Ga2PN [P4/mmm], -1.2% biaxial strain in the (001) plane
functional: DFT-HSE06
calculated energy gap: 0.00 eV

tetragonal VMgGe [P4/nmm], at 2 GPa
functional: HSEsol
calculated energy gap: 0.00 eV

orthorhombic ordered Hf₀.₅Ti₀.₅S₂ [Pmn2₁]
functional: DFT-PBEsol
remark: doubtful: the gap is so narrow that the bands may be crossed or inverted
calculated energy gap: 0.13 eV

monoclinic ordered ZnSe₀.₂₅S₀.₅Te₀.₂₅ [Cm], +3.6% uniaxial strain along [100]
functional: DFT-PBEsol
calculated energy gap: 0.53 eV

orthorhombic ordered Si₀.₅Ge₀.₅ [Pmm2]
functional: DFT-HSE06
calculated energy gap: 1.09 eV
experimental value: Si0.5Ge0.5 (alloy, amorphous): optical gap 1.45 eV (film, hydrogenated a-Si,Ge:H, about 50 at.% Ge, glow discharge, Tauc plot)

zinc-blende GaN
functional: DFT-HSE06
calculated energy gap: 2.99 eV
experimental value: band gap 3.3 eV (cubic)

monoclinic ZrLiNaSe₃ [C2/m]
functional: DFT-HSE06
calculated energy gap: 1.90 eV

hexagonal AlRbSi [P6₃/mmc]
functional: revPBE0
calculated energy gap: 1.55 eV

MgZn3S4 [P-4m2], on the lattice of CdZn3S4
functional: evGW0@r²SCAN
calculated energy gap: 3.91 eV
experimental value: Zn0.75Mg0.25S (alloy, P63mc): band gap 3.95 eV (film, 300 K, optical transmission)

rhombohedral NbKO₃ [R3̄]
functional: DFT-HSE06
calculated energy gap: 5.50 eV

orthorhombic ordered GaP₀.₅Sb₀.₅ [Pmc2₁]
functional: DFT-HSE06
calculated energy gap: 0.85 eV

hexagonal Ga₂FeSi [P6₃/mmc], -3.6% biaxial strain in the (0001) plane, other dimensions held
functional: HISS
calculated energy gap: 0.00 eV

carobbiite (KF), +1.6% biaxial strain in the (111) plane, other dimensions held
functional: DFT-HSE06
calculated energy gap: 7.90 eV
experimental value: unstrained KF (rocksalt, Fm-3m): band gap 10.7 eV

tetragonal Pt₃RhHf₂ [P4mm], on the lattice of Hf2RhAu3
functional: DFT-r2SCAN
calculated energy gap: 0.00 eV

Ge3HfO8 [C2/m]
functional: BLYP
calculated energy gap: 1.86 eV

cubic ordered Cs₀.₅Rb₀.₅VN₂ [F4̄3m]
functional: DD-RSH-CAM
calculated energy gap: 1.39 eV

antiperovskite PbSr₃O [Pm3̄m], -1% biaxial strain in the (110) plane
functional: HISS+SOC
remark: doubtful: the k-points may have missed a band edge, or a crossing of bands
calculated energy gap: 0.16 eV

tetragonal CuAuTi₄ [P4/mmm], on the lattice of Ti4NiCu
functional: DFT-r2SCAN
calculated energy gap: 0.00 eV

La2P [Pnnm]
functional: DFT-HSE06
calculated energy gap: 0.00 eV

tetragonal ordered Sn₀.₇₅Ge₀.₂₅O₂ [P4̄m2], +2% biaxial strain in the (110) plane, other dimensions held
functional: DFT-HSE06
calculated energy gap: 2.46 eV

tetragonal ordered ZrHf₀.₇₅Ti₀.₂₅Ge [I4̄2m]
functional: DFT-PBEsol
calculated energy gap: 0.00 eV

tetragonal ordered Mg₀.₂Hg₀.₈Te [I4̄m2]
functional: HISS
calculated energy gap: 0.78 eV

orthorhombic AlLaSe₂ [Pmn2₁]
functional: mBEEF
calculated energy gap: 1.49 eV

wurtzite CdO, +1.5% biaxial strain in the (10-10) plane
functional: HISS
calculated energy gap: 1.85 eV
experimental value: unstrained CdO (Fm-3m): band gap 0.8 eV

tetragonal AuScY [I4mm]
functional: HSEsol
calculated energy gap: 0.00 eV

cubic GaPtRuGe [F4̄3m]
functional: HSE12s
calculated energy gap: 0.00 eV

orthorhombic ZrBa₆Te₃Se₅ [Fmm2]
functional: DFT (LDA)
calculated energy gap: 1.42 eV

Cu2CoCrO4 [C2/m], +2.4% biaxial strain in the (001) plane
functional: HISS
calculated energy gap: 3.18 eV

monoclinic Nb₇Ta₂ [C2/m], -2% biaxial strain in the (100) plane
functional: DFT-HSE06
calculated energy gap: 0.00 eV

NaGeO6I [P312], -3% biaxial strain in the (0001) plane, other dimensions held
functional: DFT-HSE06
calculated energy gap: 5.28 eV

tetragonal Ga₂CuRu [P4/mmm]
functional: DFT (LDA)
calculated energy gap: 0.00 eV

tetragonal ordered In₀.₅Al₀.₅Sb [P4̄m2], at 1 GPa
functional: DFT-HSE06
calculated energy gap: 1.34 eV